Computed values

With rev-vdW-DF2, we obtain for graphite (C) (P63/mmc) a V/N of 9 Å³/atom. As measured, it has a volume of 8.82 Å³/atom (diffraction). With PET-MAD-S 1.6+D3(BJ) (machine-learned potential), we obtain for Cd2ZnS2Se (P3m1) a V/N of 24 Å³/atom. Calculations on In2GaP2As (P3m1) with GGA-PBEsol yield a V/N of 24 Å³/atom. With GGA-PBEsol, we obtain for Sr3Fe2O5 (Immm) a V/N of 13 Å³/atom. Calculations on Si2CGe (P3m1) with PET-OMAD-S (machine-learned potential) yield a V/N of 15 Å³/atom. Calculations on Cd3S2Se (C2/m) with PET-MAD-S 1.6 (machine-learned potential) yield a V/N of 21 Å³/atom. With GGA-PBEsol, we obtain for Ga4SbP3 (P-43m) a V/N of 22 Å³/atom. With PET-OMat-S (machine-learned potential), we obtain for ZnCd7S2Se2Te4 (Pm) a V/N of 31 Å³/atom. With rev-vdW-DF2, we obtain for GePBr (C2) a V/N of 28 Å³/atom. With MACE-MPA-0 (machine-learned potential), we obtain for GST (Cm) a V/N of 32 Å³/atom. With GGA-PBEsol, we obtain for HfZrSiGe (Pmn21) a V/N of 18 Å³/atom. Calculations on FeIrCo12 (R-3) with SevenNet-l3i5 (machine-learned potential) yield a V/N of 11 Å³/atom. Calculations on CoFe (Cmmm) with MEAM (force field) yield a V/N of 11 Å³/atom. When CoFe (Pm-3m) is measured, the volume is 11.66 Å³/atom (diffraction). With GGA-PBE, we obtain for Ge3Sn3Si2 (Cm) a V/N of 28 Å³/atom. With GGA-PBEsol, we obtain for CdHg2Te3 (Imm2) a V/N of 34 Å³/atom. With GGA-PBEsol, we obtain for sodium yttrium chloride (R-3) a V/N of 26 Å³/atom. In the lab, Na3YCl6 (P21/c) shows a volume of 25.23 Å³/atom (293 K, diffraction). With r²SCAN, we obtain for GaAl5Sb4As2 (Pm) a V/N of 27 Å³/atom. With PET-OMAD-S+D3(BJ) (machine-learned potential), we obtain for NbS2Br2 (C2/m) a V/N of 22 Å³/atom. Calculations on zinc blende SiGe with DFT-LDA yield a V/N of 21 Å³/atom. With GGA-PBE, we obtain for thallium bismuth telluride (R-3m) a V/N of 36 Å³/atom. Calculations on CuSiO3 (Pmma) with PBE+D3(BJ) (remark: not the ground state) yield a V/N of 11 Å³/atom. When CuSiO3 (R-3) is measured, the volume is 15.50 Å³/atom (diffraction). With GGA-PBE, we obtain for ferroelectric lithium tantalate (R3c) a V/N of 11 Å³/atom. When LiTaO3 (R3c) is measured, the volume is 10.57 Å³/atom (293 K, diffraction). Calculations on antimony telluride (C2/m) with DFT-LDA yield a V/N of 32 Å³/atom. When Sb2Te3 (R-3m) is measured, the volume is 31.97 Å³/atom (302 K, diffraction). With GFN1-xTB (tight binding), we obtain for Si3Ge (P-4m2) a V/N of 23 Å³/atom.